Calculated properties

| Formula | Symmetry | System | Functional | Remark | Result | experiment |
|---|---|---|---|---|---|---|
| IrV3O6 | R3m | - | GGA-PBE | - | unit-cell parameter a 6.076 angstrom; unit cell dimension c 19.72 angstrom; density ρ 3.484 g/cm^3; ⟨d_NN⟩ 1.763 angstrom; minimum distance from O to its nearest neighbors 1.705 angstrom; longest O bond length in the first coordination shell 1.833 angstrom | - |
| Y2Sc5GaN8 | P4/mmm | (001) in-plane biaxial strain of +2% | SevenNet-l3i5 (machine-learned potential) | - | volume per atom 13 Å3/atom | - |
| rutile GeO2 | P42/mnm | +2% biaxial strain in the (100) plane, other dimensions held | GGA-PBE | doubtful | ε_s 18 | unstrained GeO2 (P42/mnm): static permittivity 14.5 (single crystal, in the basal plane, infrared reflectance) |
| CdZrN2 | R-3m | - | GGA-PBE | - | single-crystal elastic constant C33 257.0 GPa; single-crystal elastic constant C44 19.55 GPa; ν (Hill average) 0.351 | - |
| SnSi5C3Ge3 | P3m1 | - | GFN1-xTB (tight binding) | - | lowest optical phonon frequency at Γ (imaginary shown as negative) 42.37 cm⁻¹ | - |
| BC8 carbon | - | (110) in-plane biaxial strain of +2.4% | r²SCAN | - | calculated VBM–CBM gap 2.7 eV | unstrained C (diamond): band gap 5.47 eV (near room temperature) |
| BaCaF2Cl2 | R-3m | - | GGA-PBEsol | - | m_h* (harmonic average over directions) 4.275 mₑ | - |
| Sn2ZrTiO6 | Amm2 | - | MACE-MPA-0+D3(BJ) (machine-learned potential) | doubtful: it relaxed to a cell whose proportions differ from the given one's by over 8% | lowest optical phonon frequency at Γ (imaginary shown as negative) -99.67 cm⁻¹ | - |